We ran DFT (PBEsol) on Nb2AsP (Cm) (-3% uniaxial strain along [100]) and found that its density of electronic states g(E) within roughly 0.4 eV on either side of the Fermi level is 0.259 states/eV per atom, its E_strain is 9.589 meV atom⁻¹ and its uniaxial tensile stress (negative in compression) is -6.254 GPa. When Si7C (C2/m) (+2.25% biaxial strain in the (001) plane, other dimensions held) is calculated with DFT (PBEsol), the density of electronic states g(E) within roughly 0.4 eV on either side of the Fermi level is 0.098 states/eV per atom, the E_strain is 13.26 meV atom⁻¹ and the mean in-plane stress σ∥ (positive = tensile) is 5.247 GPa. We ran DFT (r2SCAN) on HfTaNb2Si8 (Imm2) and found that its density of electronic states g(E) within roughly 0.4 eV on either side of the Fermi level is 0.379 states/eV per atom. We ran rev-vdW-DF2 on TaNbCN (P6̄, hexagonal) (+2% axial strain in the [0001] direction) and found that its density of electronic states g(E) within roughly 0.4 eV on either side of the Fermi level is 0.355 states/eV per atom. When CuAl₅ (Pmmn, orthorhombic) (at 3 GPa) is calculated with DFT (PBEsol), the density of electronic states g(E) within roughly 0.4 eV on either side of the Fermi level is 0.387 states/eV per atom. When Sn₄Pb₄C₅Ge₃ (P3m1, trigonal) is calculated with DFT (LDA), the density of electronic states g(E) within roughly 0.4 eV on either side of the Fermi level is 0.310 states/eV per atom. When β-pyrochlore CsW₂O₆ ((001) in-plane biaxial strain of -1%) is calculated with PW91, the density of electronic states g(E) within roughly 0.4 eV on either side of the Fermi level is 0.505 states/eV per atom. We ran DFT (PBEsol) on Co2TiWO8 (Amm2) (remark: not the ground state) and found that its density of electronic states g(E) within roughly 0.4 eV on either side of the Fermi level is 0.546 states/eV per atom, its DOS spin polarization near EF is -50.42 % and its largest on-site spin moment is 2.778 μ_B. We ran DFT (PBE) on Heusler VMn₂Al (remark: doubtful) and found that its density of electronic states g(E) within roughly 0.4 eV on either side of the Fermi level is 0.677 states/eV per atom and its largest on-site spin moment is 1.424 μ_B. In experiments on it, the ordered moment is 1.5 μB (L21, for Mn, 298 K, neutron powder diffraction). We ran DFT (r2SCAN) on SrFeO2 (P4/mmm) (spins ferromagnetic) and found that its density of electronic states g(E) within roughly 0.4 eV on either side of the Fermi level is 0.316 states/eV per atom, its DOS spin polarization near EF is -65.79 % and its largest on-site spin moment is 3.092 μ_B. Measurements on SrFeO2 (P4/mmm) find an ordered moment of 3.6 μB (for Fe, 10 K, neutron powder diffraction). We ran DFT (PBEsol) on GaWN₂ (P6₃/mmc, hexagonal) (lattice fixed to that of FeWN₂) and found that its density of electronic states g(E) within roughly 0.4 eV on either side of the Fermi level is 0.351 states/eV per atom. We ran DFT (r2SCAN) on Li₂PdO₂ (C2/c, monoclinic) and found that its density of electronic states g(E) within roughly 0.4 eV on either side of the Fermi level is 0.418 states/eV per atom.